Calculated properties

MACE-MPA-0 (machine-learned potential) gives hexagonal In2CO3 (space group No. 193) (remark: without LO-TO splitting) a maximum zone-center phonon frequency (no LO-TO splitting) of 1182 1/cm. DFT-r2SCAN predicts that LaBi2O4Cl (space group P4/mmm) (remark: without LO-TO splitting) has a maximum zone-center phonon frequency (no LO-TO splitting) of 517 1/cm. PET-OMAD-S (machine-learned potential) predicts that tetragonal ordered GaP0.5As0.5 (space group No. 115) (lattice fixed to that of In2PAs) (remark: without LO-TO splitting) has a maximum zone-center phonon frequency (no LO-TO splitting) of 261 1/cm. PET-OMat-S (machine-learned potential) gives hcp osmium (-1% uniaxial deformation along [11-20]) (remark: without LO-TO splitting) a maximum zone-center phonon frequency (no LO-TO splitting) of 207 1/cm. SevenNet-l3i5 (machine-learned potential) predicts that orthorhombic Ag3Cu3Sn2 (space group No. 25) (remark: without LO-TO splitting) has a maximum zone-center phonon frequency (no LO-TO splitting) of 171 1/cm. DFT-r2SCAN gives cubic NaAg2 (space group No. 227) (remark: without LO-TO splitting) a maximum zone-center phonon frequency (no LO-TO splitting) of 214 1/cm. MACE-MPA-0 (machine-learned potential) gives tetragonal Fe5Co4Pd (space group No. 123) (remark: without LO-TO splitting) a maximum zone-center phonon frequency (no LO-TO splitting) of 256 1/cm. PET-OMat-S (machine-learned potential) predicts that monoclinic Hg4Cr2As3I3 (space group No. 6) (remark: without LO-TO splitting) has a maximum zone-center phonon frequency (no LO-TO splitting) of 241 1/cm. MACE-MPA-0 (machine-learned potential) predicts that cubic Y4Bi3Sb (space group No. 221) ([110], [001] shear strain component = +3%) (remark: without LO-TO splitting) has a maximum zone-center phonon frequency (no LO-TO splitting) of 149 1/cm. Experiment gives unstrained Cu2O (cuprite, Pn-3m) a highest zone-centre phonon of 605 cm⁻¹ (single crystal, infrared reflectance with Kramers-Kronig transformation). DFT-PBE predicts that cuprite cuprous oxide ([001], [110] shear strain component = +4.5%) (remark: without LO-TO splitting) has a maximum zone-center phonon frequency (no LO-TO splitting) of 613 1/cm. SevenNet-l3i5 (machine-learned potential) predicts that orthorhombic HfZr2TiSe8 (space group No. 38) (remark: without LO-TO splitting) has a maximum zone-center phonon frequency (no LO-TO splitting) of 296 1/cm. PET-OMat-S (machine-learned potential) gives L12 ScPd3 (space group Pm-3m) (remark: without LO-TO splitting) a maximum zone-center phonon frequency (no LO-TO splitting) of 196 1/cm. DFT-PBEsol gives tetragonal ordered In0.5Ga0.5Se (space group No. 123) (remark: without LO-TO splitting) a maximum zone-center phonon frequency (no LO-TO splitting) of 157 1/cm. Experimentally, Mg2Si (Fm-3m) has a highest zone-centre phonon of 267 cm⁻¹ (at 300 K). PW91 gives beta-magnesium silicide (remark: without LO-TO splitting) a maximum zone-center phonon frequency (no LO-TO splitting) of 279 1/cm. Experimentally, unstrained SiO2 (P3221) has a highest zone-centre phonon of 1157 cm⁻¹ (1.5 K, infrared reflectivity fit). non-SCC DFTB (tight binding) gives α-quartz silica (space group No. 152) (ε_biax = +2.25% in the (0001) plane, all other strains zero) (remark: without LO-TO splitting) a maximum zone-center phonon frequency (no LO-TO splitting) of 1189 1/cm. In the lab, KNbO3 (orthorhombic perovskite, Amm2) shows a highest zone-centre phonon of 600 cm⁻¹ (ceramic, 300 K, Raman). PET-OMat-S+D3(BJ) (machine-learned potential) predicts that monoclinic KNbO3 (potassium niobate) (space group No. 12) (remark: without LO-TO splitting) has a maximum zone-center phonon frequency (no LO-TO splitting) of 717 1/cm. DFT-PBE gives cubic sodium tantalate (ε = +3% along [001], all other strain components zero) (remark: without LO-TO splitting) a maximum zone-center phonon frequency (no LO-TO splitting) of 549 1/cm. rVV10 predicts that Al6N5As (space group R32) (remark: without LO-TO splitting) has a maximum zone-center phonon frequency (no LO-TO splitting) of 993 1/cm. PET-MAD-S 1.6+D3(BJ) (machine-learned potential) predicts that tetragonal NaCuSe (space group No. 129) (under biaxial strain of +1.6% in the (110) plane) (remark: without LO-TO splitting) has a maximum zone-center phonon frequency (no LO-TO splitting) of 207 1/cm. DFT-PBEsol gives K3TiF7 (space group P4/mbm) (remark: without LO-TO splitting) a maximum zone-center phonon frequency (no LO-TO splitting) of 640 1/cm. DFT-PBEsol predicts that monoclinic ordered Ga0.4Al0.6P (space group No. 5) (lattice fixed to that of Ga2Al3As5) (remark: without LO-TO splitting) has a maximum zone-center phonon frequency (no LO-TO splitting) of 377 1/cm. DFT-PBE predicts that tetragonal LuTaO4 (lutetium tantalate) (space group No. 115) (P = 20 GPa) (remark: without LO-TO splitting) has a maximum zone-center phonon frequency (no LO-TO splitting) of 719 1/cm. MACE-MPA-0 (machine-learned potential) predicts that trigonal In3Al3N4As2 (space group No. 156) (remark: without LO-TO splitting) has a maximum zone-center phonon frequency (no LO-TO splitting) of 693 1/cm. MACE-MPA-0 (machine-learned potential) predicts that tetragonal ordered Mo0.5W0.5B (space group No. 109) (remark: without LO-TO splitting) has a maximum zone-center phonon frequency (no LO-TO splitting) of 627 1/cm.